Q: What does PET-MAD-S 1.6 (machine-learned potential) give for Ag2 Al1 Cu1 (P3m1, No. 156) ([11-20] axis strained uniaxially by +0.8%)?
A: The cell volume per atom is 15.5 Å³/atom.

Q: What does PET-OMat-S (machine-learned potential) give for Al1 Cu1 I1 N1 (R3m, No. 160)?
A: The cell volume per atom is 18.7 Å³/atom.

Q: What does PET-OMat-S (machine-learned potential) give for ordered ScHf2.5Zr0.5N (Amm2, No. 38) (biaxial ε_∥ = -2.25%, (100) plane)?
A: The cell volume per atom is 18.2 Å³/atom.

Task: estimate the PET-OMat-S (machine-learned potential) result for As1 Ba1 Ge1 Ni2 (Cm, No. 8).
Answer: cell volume per atom 20.6 Å³/atom

Task: estimate the SevenNet-l3i5 (machine-learned potential) result for Ga1 S4 V1 (Cmmm, No. 65) (remark: doubtful: it relaxed to a cell whose proportions differ from the given one's by over 8%).
Answer: cell volume per atom 20.2 Å³/atom

Q: What does Tersoff (force field) give for hexagonal GaN (biaxial ε_∥ = +2%, (0001) plane)?
A: The cell volume per atom is 11.7 Å³/atom.
In the lab, unstrained GaN (P63mc) shows a volume of 11.52 Å³/atom (diffraction).

Task: estimate the non-SCC DFTB (tight binding) result for alpha-quartz SiO2 (biaxial ε_∥ = -0.5%, (0001) plane).
Answer: cell volume per atom 12.2 Å³/atom
Measurements on unstrained SiO2 (P3221) find a volume of 12.56 Å³/atom (diffraction).

Q: What does GGA-PBE give for ordered TiTa0.5Nb0.5N2 (P2/m, No. 10)?
A: The cell volume per atom is 10.2 Å³/atom.